| formula | space group | system | functional | result | experiment |
|---|---|---|---|---|---|
| tetragonal BaPt2Cd4 | P42/mnm | point defect Zn_Cd, 1 in 16 | r²SCAN | lattice parameter a 8.417 angstrom; c lattice constant 4.438 angstrom; average distance from the impurity site to the 9 nearest atoms 2.942 angstrom; relative change in mean atomic volume -1.086 % | - |
| rhombohedral Ba8Pt3S | R-3m | - | r²SCAN | lattice parameter a 9.204 angstrom; c lattice constant 22.85 angstrom | - |
| tetragonal Zr4NiSn | P4/mcc | point defect Pb_Sn, 1 in 4 | r²SCAN | lattice parameter a 6.693 angstrom; c lattice constant 5.626 angstrom; average distance from the impurity site to the 10 nearest atoms 3.000 angstrom; relative change in mean atomic volume 0.616 % | - |
| AgInSe2 | - | thin film exposing the (11-20) face, about 9 Å thick (on the ordered crystal's own axes) | PBEsol | lattice parameter a 7.289 angstrom; b 7.450 angstrom; mean nearest-neighbour distance 2.547 angstrom; vertical height h between the lowest and highest atoms 7.563 angstrom | - |
| tetragonal La2BiSbTe2 | P-4m2 | point defect W_Bi, 1 in 4 | r²SCAN | lattice parameter a 4.433 angstrom; c lattice constant 9.751 angstrom; average distance from the impurity site to the 8 nearest atoms 3.242 angstrom; relative change in mean atomic volume -1.205 % | - |
| monoclinic ordered Ga0.625Al0.375P | Pm | - | r²SCAN | lattice parameter a 6.688 angstrom; b 3.865 angstrom; c lattice constant 12.81 angstrom | - |
| Sr2GaAl7 | P-4m2 | Sn substituting for Ga, 1 in 4 | r²SCAN | lattice parameter a 4.485 angstrom; c lattice constant 11.13 angstrom; average distance from the impurity site to the 4 nearest atoms 2.778 angstrom; relative change in mean atomic volume 1.332 % | - |
| cubic Fe3Al | Fm-3m | point defect Pb_Al, 25% Pb | r²SCAN | lattice parameter a 5.886 angstrom; average distance from the impurity site to the 8 nearest atoms 2.642 angstrom; relative change in mean atomic volume 5.175 % | - |
| hexagonal FrZnAs | P63/mmc | - | r²SCAN | lattice parameter a 4.261 angstrom; c lattice constant 12.13 angstrom | - |
| La5Cu2Bi | I4/mcm | - | r²SCAN | lattice parameter a 8.418 angstrom; c lattice constant 13.55 angstrom | - |
| rhombohedral Ag3Al | R-3m | - | r²SCAN | lattice parameter a 2.912 angstrom; c lattice constant 54.98 angstrom; density 8.651 g/cm3; mean nearest-neighbour distance 2.803 angstrom; min. internuclear distance 2.767 angstrom | Ag3Al (Mn type (cP20), P4332): density 8.7 g/cm³ |
| trigonal Pd2Ag7 | P-31m | - | r²SCAN | lattice parameter a 4.970 angstrom; c lattice constant 7.003 angstrom; density 10.73 g/cm3; mean nearest-neighbour distance 2.844 angstrom; min. internuclear distance 2.844 angstrom | - |
| Si7C4Ge3 | P1 | - | r²SCAN | lattice parameter a 3.376 angstrom; b 4.825 angstrom; c lattice constant 12.53 angstrom | - |
| monoclinic HfZrTiNi4As4 | Pm | point defect Ta_Ti, 1 in 4 | r²SCAN | lattice parameter a 6.286 angstrom; b 3.766 angstrom; c lattice constant 7.170 angstrom; average distance from the impurity site to the 5 nearest atoms 2.614 angstrom; relative change in mean atomic volume 0.195 % | - |
| hexagonal BeHfSi | P63/mmc | point defect Ge_Si, 1 in 24 | r²SCAN | lattice parameter a 3.700 angstrom; c lattice constant 7.103 angstrom; average distance from the impurity site to the 3 nearest atoms 2.158 angstrom; relative change in mean atomic volume 0.182 % | - |
| wurtz-stannite Cu2MnSiSe4 | - | - | r²SCAN | lattice parameter a 7.906 angstrom; b 6.755 angstrom; c lattice constant 6.497 angstrom | - |
| monoclinic LaTaO4 | P21/c | - | PBEsol | lattice parameter a 7.625 angstrom; b 5.529 angstrom; c lattice constant 7.786 angstrom; angle between the a and c axes of the conventional cell 101.1 degrees | a = 7.63, b = 5.579, c = 7.822 Å (monoclinic P21/c, ceramic, 303 K, powder diffraction, on the paper's own axes) |
| monoclinic B3NPAs | Cm | - | r²SCAN | lattice parameter a 5.848 angstrom; b 2.945 angstrom; c lattice constant 7.671 angstrom; density 3.855 g/cm3; mean nearest-neighbour distance 1.756 angstrom; angle between the a and c axes of the conventional cell 96.50 degrees | - |
| monoclinic In5Ga2Sn4 | C2/m | point defect Ge_Sn (8-fold site), 1 in 12 | r²SCAN | lattice parameter a 20.02 angstrom; b 3.258 angstrom; c lattice constant 8.832 angstrom; average distance from the impurity site to the 8 nearest atoms 3.028 angstrom; relative change in mean atomic volume -0.659 % | - |
| monoclinic La3Ru2Zn9 | C2/m | point defect Y_La (17-fold site), 1 in 6 | r²SCAN | lattice parameter a 13.07 angstrom; b 9.606 angstrom; c lattice constant 4.399 angstrom; average distance from the impurity site to the 17 nearest atoms 3.226 angstrom; relative change in mean atomic volume -1.317 % | - |
| hexagonal HfMoSi | P-62m | - | r²SCAN | lattice parameter a 7.026 angstrom; c lattice constant 3.453 angstrom; density 10.21 g/cm3; mean nearest-neighbour distance 2.622 angstrom; mean separation ⟨d⟩ between hafnium and its 11 closest neighbors 2.888 angstrom | - |
| MnFe2Ni3 | P4/nmm | - | PBEsol | lattice parameter a 3.481 angstrom; c lattice constant 10.61 angstrom; density 8.852 g/cm3; mean nearest-neighbour distance 2.461 angstrom; min. internuclear distance 2.461 angstrom | - |
| Ni5Si3 | P63/mcm | Al substituting for Ni (8-fold site), 1 in 20 | r²SCAN | lattice parameter a 6.698 angstrom; c lattice constant 4.689 angstrom; average distance from the impurity site to the 8 nearest atoms 2.477 angstrom; relative change in mean atomic volume 2.432 % | - |
| α-AgAlO2 | - | - | r²SCAN | lattice parameter a 2.880 angstrom; c lattice constant 18.39 angstrom; density 6.293 g/cm3; mean nearest-neighbour distance 1.966 angstrom; min. internuclear distance 1.917 angstrom | a = 2.887, c = 18.316 Å (3-layer polytype, powder XRD) |
| Al2PBi | I-42d | Te substituting for P, 1 in 8 | r²SCAN | lattice parameter a 5.983 angstrom; c lattice constant 11.70 angstrom; average distance from the impurity site to the 4 nearest atoms 2.718 angstrom; relative change in mean atomic volume 2.290 % | - |
| tetragonal MoCo3Al2 | P4/mmm | - | PBEsol | lattice parameter a 2.731 angstrom; c lattice constant 9.362 angstrom; density 7.769 g/cm3; mean nearest-neighbour distance 2.456 angstrom; min. internuclear distance 2.423 angstrom | - |
| Hf6CN5 | P2/m | - | r²SCAN | lattice parameter a 4.541 angstrom; b 4.541 angstrom; c lattice constant 7.199 angstrom | - |
| V2Al3 | C2/m | Ge substituting for Al (14-fold site), 11.1% Ge | r²SCAN | lattice parameter a 9.066 angstrom; b 3.410 angstrom; c lattice constant 6.370 angstrom; average distance from the impurity site to the 14 nearest atoms 2.854 angstrom; relative change in mean atomic volume -0.550 % | - |
| NaBa3BiO6 | R-3c | F substituting for O, 1 in 24 | HSE06 | lattice parameter a 10.44 angstrom; c lattice constant 12.15 angstrom; average distance from the dopant site to its nearest neighbor 2.541 angstrom; relative change in mean atomic volume 1.277 % | - |
| orthorhombic WMo2VTe8 | Pmm2 | point defect Cl_Te (site 3 of 4), 1 in 16 | rVV10 | lattice parameter a 3.582 angstrom; b 14.05 angstrom; c lattice constant 6.216 angstrom; average distance from the impurity site to the 3 nearest atoms 2.505 angstrom; relative change in mean atomic volume -1.694 % | - |
| monoclinic SnTe2 | C2/m | point defect Se_Te, 1 in 16 | rVV10 | lattice parameter a 7.669 angstrom; b 4.431 angstrom; c lattice constant 5.725 angstrom; average distance from the impurity site to the 6 nearest atoms 3.186 angstrom; relative change in mean atomic volume -1.215 % | - |
| 6H-BaRuO3 | - | - | r²SCAN | lattice parameter a 5.716 angstrom; c lattice constant 14.00 angstrom | a = 5.71, c = 14 Å (6H, ceramic) |